DFT results

V<sub>Si</sub><sup>0</sup> in Co<sub>3</sub>NiSi<sub>8</sub> (Pm-3m) (24-atom supercell, referenced to the pure elements) was studied in PBEsol, where its formation enthalpy equals 2.72 eV.
A 2D slab of Ga3TeSeS was studied in PBEsol (remark: doubtful: it includes the strain energy of another functional's geometry), where its ΔH<sub>f</sub> equals -0.47 eV per atom.
Within PBE, Au substituting for Mg in MgO (Pm-3n) (1 in 12) is found to have a lattice parameter a of 5.673 angstrom, an average distance from the dopant site to its 4 nearest neighbors of 2.285 angstrom and a relative change in volume per atom of 2.420 %.
Within PBE, N<sub>O</sub> in normal spinel zinc orthostannate (6.25% N substitution) is found to have a total magnetic moment per cell of 1 Bohr magnetons and a largest on-site spin moment of 0.425 Bohr magnetons.
magnesium chromite (MgCr<sub>2</sub>O<sub>4</sub>) (I4<sub>1</sub>/amd) was studied in PBE, where its largest on-site spin moment equals 2.964 Bohr magnetons. Experimentally, it has an ordered moment of 1.63 μB (for Cr, neutron powder diffraction).
Within PBEsol, Sc<sub>Ca</sub> in CaCdGeP<sub>2</sub> (P6<sub>3</sub>mc) (1 in every 8 substituted) is found to have a lattice parameter a of 3.943 angstrom, a lattice parameter c of 16.59 angstrom, an average distance from the dopant site to its 6 nearest neighbors of 2.797 angstrom and a relative change in volume per atom of -1.334 %.
The (100) face of scandium phosphate (ScPO<sub>4</sub>) (I-4) (film thickness 11.4 Å) was studied in PBE, where its ionization energy equals 6.57 eV.
Within r2SCAN, ordered AlP<sub>0.4</sub>As<sub>0.6</sub> (I-4m2) is found to have a direction-averaged hole mass m<sub>h</sub> (harmonic mean) of 0.336 m_e.
Within HSE06@PBE, the (001) surface of ZnWO4 (P2/c) (5.0 Å film) is found to have a calculated electronic band gap of 5.74 eV.
InB<sub>3</sub>Sb<sub>4</sub> (Pmm2) was studied in PBE, where its electronic density of states near the Fermi level (within about 0.4 eV) equals 0.157 states/eV per atom.
N<sub>O</sub> (next to 2 Ti) in Ba<sub>3</sub>TaTi<sub>2</sub>O<sub>9</sub> (P-3m1) (1 in every 18 substituted) was studied in r2SCAN (remark: doubtful: it includes the strain energy of another functional's geometry), where its substitution energy equals 3.21 eV.
FeB-type hafnium monosilicide(100) (Pnma) (film thickness 10.2 Å) was studied in LDA, where its specific surface energy equals 2.81 J m⁻².